Li2RhPtGa4 (space group R-3m, No. 166), Ga-site Sn (SnGa) (14-fold site), under +2% of biaxial strain in the (0001) plane ({111} on the underlying cubic axes), 1 in 16; vdW-DF-C09; density of states within about 0.4 eV of the Fermi level: 0.312 states/eV per atom
α-V2O5, O-site N (N_O) (1-fold site), 10% N; HSE06; calculated widest gap near the Fermi level: 0.296 eV; calculated gap between filled and empty levels: 0.000 eV; net spin moment of the cell: 1 μB; largest spin moment on one atom: 0.776 μB; vs experimental value: undoped V2O5 (Pmmn): band gap = 2.2 eV (indirect)
(11-20)-oriented WZ AlAs surface, 16.0 Å film; r²SCAN; calculated smallest direct gap: 1.977 eV; vs experimental value: bulk AlAs (zincblende, F-43m): smallest direct gap = 3.14 eV (300 K, transmission)
(100)-oriented β-Ga2O3 surface, 18.2 Å film; GGA-PBE; surface energy: 0.47 J/m²
GeTiO3 (space group R-3), sheet, 1 layer; LDA; calculated band gap: 1.80 eV
C (space group R-3m); r2SCAN+rVV10; volume: 9.0 Å³ per atom; vs experimental value: C (Fd-3m): volume = 5.67 Å³/atom (313 K, diffraction)
(11-20)-oriented Ga2AlSb3 surface (space group P3m1, No. 156), 8.6 Å film; LDA; ionization energy: 4.82 eV
In4Se3S (space group C2/m, No. 12); PET-OMAD-S+D3(BJ) (machine-learned potential); bulk modulus: 35 GPa
orthorhombic RuB2, Ru-site Ag (AgRu), 1 in 16; optB88-vdW (remark: doubtful: it includes the strain energy of another functional's geometry); substitution energy: 4.47 eV
Si3GeN4O2 (space group P1, No. 1); SCAN; electron effective mass: 0.49 electron masses
Ga3Sb2P (space group Imm2), (010) surface, 12.5 Å film; GGA-PBEsol; surface energy: 0.56 J/m²
Y2Sc3N5 (space group R-3m, No. 166), neutral interstitial Y (Y_i), 30-atom cell, from the pure elements; revPBE (remark: doubtful: it includes the strain energy of another functional's geometry); formation energy: 9.42 eV